Calculated properties

Formula  Symmetry  Case  measured  Theory  Remark  Result
LiSbSe<sub>2</sub>  R-3m  -  -  GW (G0W0@PBE)  -  calculated smallest direct gap 1.020 eV
Hf<sub>2</sub>TiS<sub>6</sub>  P-3m1  -  -  HSE  -  calculated smallest direct gap 1.347 eV
Ta2NbGe3  P-3m1  -  -  r²SCAN  -  volume 17.9 Å³/atom
CoIrAl5  Cm  -  -  MACE-MPA-0 (machine-learned potential)  without LO-TO splitting  highest zone-center phonon 370 cm-1
delta-tungsten mononitride  -  +1.8% shear strain between [11-20] and [0001]  -  GGA-PBEsol  -  calculated band gap 0.00 eV
AuGaOS  P3m1  on the lattice of AgGaOS  -  GGA-PBE  doubtful  mean Fermi velocity 2.258 10⁵ m/s
Co<sub>3</sub>PdMn<sub>2</sub>  P3m1  +6.75% shear strain between [0001] and [11-20]  -  RPBE  -  density of states within about 0.2 eV of the Fermi level 1.201 states/eV per atom; spin polarisation near the Fermi level -35.35 %; largest spin moment on one atom 1.789 μB
TiSiC<sub>2</sub>  P3m1  -  -  GGA-PBE  doubtful  hole mass (harmonic mean over directions) 1.953 m_e
cubic PbHfO3  Pm-3m  started as Pmmm  PbHfO3 (Pbam): volume 14.10 Å³/atom (100 K, diffraction)  SevenNet-0 (machine-learned potential)  -  volume 14.4 Å³/atom
Ge₂SeSO₆  Pm  -  -  SevenNet-l3i5 (machine-learned potential)  doubtful: it relaxed to a cell whose proportions differ from the given one's by over 8%  volume 19.6 Å³/atom
Ti2VWSi8  C222  -  -  PET-MAD-S 1.6 (machine-learned potential)  -  formation energy -0.44 eV/atom
InAl2N3  Cmc21  +1.5% uniaxial strain along [001], other dimensions held  -  GGA-PBEsol  -  calculated smallest direct gap 1.414 eV
polar orthorhombic zirconium(IV) oxide  -  -1% biaxial strain in the (001) plane  -  LDA  -  energy relative to the unstrained cell 3.407 meV/atom; mean in-plane stress, positive in tension -4.949 GPa
vacancy-ordered double perovskite Cs2TeCl6  Fm-3m  -  -  r²SCAN  -  electron effective mass 0.67 m_e
Sn<sub>2</sub>GeSeTe<sub>2</sub>  P3m1  -0.5% biaxial strain in the (0001) plane  -  GGA-PBEsol  doubtful: the gap is so narrow that the bands may be inverted  hole mass (harmonic mean over directions) 0.282 m_e
WReS<sub>3</sub>Se  P3m1  -  -  revPBE  -  density of states within about 0.4 eV of the Fermi level 0.459 states/eV per atom; largest spin moment on one atom 0.010 μB
B1 silver monochloride  -  +2.4% biaxial strain in the (111) plane  unstrained AgCl (Fm-3m): volume 21.33 Å³/atom (diffraction)  PBE+D3(BJ)  -  volume 21.3 Å³/atom
Y5Al3N8  C2/m  -  -  r²SCAN  -  mean distance from the Y site to its 6 nearest neighbours 2.397 Å
KBiNb<sub>2</sub>O<sub>6</sub>  P4/mmm  -  -  GGA-PBEsol  -  density of states within about 0.2 eV of the Fermi level 0.435 states/eV per atom
ZrSi3O8  Fmm2  -3% uniaxial strain along [001]  -  PET-MAD-S 1.6+D3(BJ) (machine-learned potential)  -  volume 20.1 Å³/atom
SrHgF3  R3c  -  -  GGA-PBEsol  -  lattice constant a 6.315 Å; lattice constant c 16.31 Å; density 6.106 g/cm³; mean distance to the nearest neighbour 2.424 Å
strontium pernitride (SrN<sub>2</sub>)  I4/mmm  -  -  r²SCAN  -  volume 15.2 Å³/atom
Ca<sub>4</sub>VNbO<sub>8</sub>  Cmmm  -  -  PBE+U  -  volume 13.4 Å³/atom
HfNbTi<sub>2</sub>O<sub>8</sub>  Pm  +1.2% shear strain between [100] and [010]  -  GGA-PBE  -  mean distance to the nearest neighbour 1.995 Å; shortest distance from Nb to its first shell of neighbours 1.958 Å; longest distance from Nb to its first shell of neighbours 2.062 Å